First-principles data

Within r2SCAN meta-GGA, La5AgPb3 in P6_3/mcm, #193 (+0.8% biaxial strain in the (10-10) plane) is found to have a D(E) averaged from about 0.4 eV below to about 0.4 eV above E_F of 0.857 states/eV per atom, an elastic strain energy of 0.905 meV/atom and an average in-plane stress (tensile positive) of 0.580 GPa.
As measured, SrCl2 (Fm-3m) has a volume of 28.23 Å³/atom (diffraction). SrCl2 in Pnnm was studied in WC, where its V/N equals 32.7 Å³ per atom.
Within DFT (PBEsol), PbGe in F-43m, #216 is found to have a V/N of 31.4 Å³ per atom.
Measurements on FeCr2S4 (Fd-3m) find a net moment of 0.269 μB/atom (at 4.2 K, by magnetometry, on a single crystal). Within DFT (PBE), spinel FeCr2S4 in Fd-3m, #227 is found to have a magnetic moment of 0.29 μB/atom.
Co4SnP8 in I4_1/a, #88 was studied in DFT (PBE), where its formation energy equals -0.10 eV atom⁻¹.
Within DFT (PBE), Hf3Ti6Fe4As in P6_3/mmc, #194 is found to have a magnetic moment of 0.15 μB/atom.
CaAu2Cd in Fm-3m was studied in PET-OMat-S (machine-learned potential), where its speed of sound (longitudinal, polycrystalline) equals 2.826 km s⁻¹, its transverse elastic wave velocity in the polycrystal equals 1.241 km s⁻¹ and its Θ_D (elastic) equals 149.2 K.
FePdNi in Imm2 was studied in WC, where its magnetic moment equals 1.25 μB/atom.